Simulation summary

WC predicts that CrGeAl2 in I4/mmm (at 20 GPa) has a volume of 12.6 Å³ per atom.
hybrid DFT (HSE06) predicts that KCrF$_6$ in #148 (spins up-up-down) (remark: doubtful) has a calculated band gap of 2.90 eV.
DFT (r2SCAN) gives K$_2$TaNbO$_6$ in #8 (-1% uniaxial strain along [001]) an electron effective mass of 0.49 electron masses.
DFT (r2SCAN) gives V$_3$Cr$_3$Ge$_2$ in #25 a lattice constant a of 4.627 Å, a lattice constant b of 4.632 Å, a lattice constant c of 4.630 Å, a density of 7.599 g/cm³ and a mean distance to the nearest neighbour of 2.375 Å.
HSE06+D3 gives C$_3$H$_2$F$_6$O$_4$S$_2$ in #4 a shortest distance from S to its first shell of neighbours of 1.413 Å and a longest distance from S to its first shell of neighbours of 1.419 Å.
PET-OMat-S (machine-learned potential) predicts that Ag$_2$CdBr$_2$I$_2$ in #1 has a formation energy of -0.62 eV per atom.
MACE-MPA-0 (machine-learned potential) gives MgZnCu$_2$N in #123 (remark: doubtful: it relaxed to a cell whose proportions differ from the given one's by over 8%) a bulk modulus of 89 GPa.
AM05 predicts that MgPb$_3$S$_3$Se in #160 (+4.5% biaxial strain in the (0001) plane, other dimensions held) has an energy relative to the unstrained cell of 35.41 meV/atom and a mean in-plane stress, positive in tension of 4.827 GPa.
HSE12 predicts that InGaS$_3$ in #36 has a calculated smallest direct gap of 3.289 eV. In the lab, InGaS3 (P61) shows a band gap of 2.73 eV (imaging spectroscopic ellipsometry).
Stillinger-Weber (force field) gives ordered Cd$_{0.25}$Hg$_{0.75}$S in #160 (+0.8% uniaxial strain along [1-100]) an energy relative to the unstrained cell of 0.389 meV/atom and a uniaxial stress, positive in tension of 0.611 GPa.
DFT (PBEsol) gives Co2Ag2Ir3 in Cm (+0.8% biaxial strain in the (001) plane) a volume of 13.9 Å³ per atom.
DFT (r2SCAN) gives Hf$_4$MgN$_2$S in #187 a calculated band gap of 0.00 eV.
DFT (PBEsol) predicts that Ca$_2$Cu$_2$AsSb in #187 has a volume of 20.9 Å³ per atom.
DFT-LDA gives δ-TiH$_2$ (-1% uniaxial strain along [110]) a volume of 6.8 Å³ per atom. Experimentally, unstrained TiH2 (Fm-3m) has a volume of 7.25 Å³/atom (diffraction).
optB88-vdW gives LaTlS$_2$ in #166 an elastic constant C13 of 30.50 GPa, an elastic constant C33 of 63.49 GPa, an elastic constant C44 of 24.83 GPa, a Poisson's ratio (Hill average) of 0.279, a longitudinal speed of sound in a polycrystal of 3.626 km/s and a transverse speed of sound in a polycrystal of 2.009 km/s.
MACE-MPA-0 (machine-learned potential) gives WMn$_2$AlB$_4$ in #47 a lowest optical phonon at the zone centre (negative if imaginary) of 137.3 cm⁻¹.
DFT (r2SCAN) gives FeCo$_2$Ni in #119 a formation energy of -0.06 eV per atom.
HISS predicts that CoPtNi$_2$Si$_4$ in #107 has a volume of 11.7 Å³ per atom.
DFT (PBEsol) gives Ti2FeCo in P4/mmm a density of 6.995 g/cm³, a mean distance to the nearest neighbour of 2.529 Å, a lattice constant a of 2.924 Å, a lattice constant c of 5.846 Å and a mean distance from the Co site to its 14 nearest neighbours of 2.704 Å.
DFT (r2SCAN) predicts that Cs$_4$Mg$_2$Cd$_2$Sb$_3$P in #42 (at 1.5 GPa) has a hole mass (harmonic mean over directions) of 0.444 m_e.
rev-vdW-DF2 gives HfZr$_2$S$_3$Te$_3$ in #8 (at 1.5 GPa) a density of states within about 0.2 eV of the Fermi level of 0.191 states/eV per atom.
DFT (r2SCAN) predicts that Mg$_4$CuGa in #97 (at 2 GPa) has a lattice constant a of 6.509 Å, a lattice constant c of 5.153 Å, a density of 3.507 g/cm³, a mean distance to the nearest neighbour of 2.696 Å, a shortest distance from Ga to its first shell of neighbours of 2.576 Å and a longest distance from Ga to its first shell of neighbours of 2.756 Å.
vdW-DF-cx gives YZnAl in #194 (remark: doubtful: the average over energy may be far from the value at the Fermi level itself, and can even change the other way) a density of states within about 0.2 eV of the Fermi level of 0.591 states/eV per atom.
r²SCAN+rVV10 predicts that In7P4As3 in R3m (R3m order with 43% unlike pairs) (remark: doubtful: it includes the strain energy of another functional's geometry) has an energy relative to the R3m order with 29% unlike pairs of 0.083 meV/atom.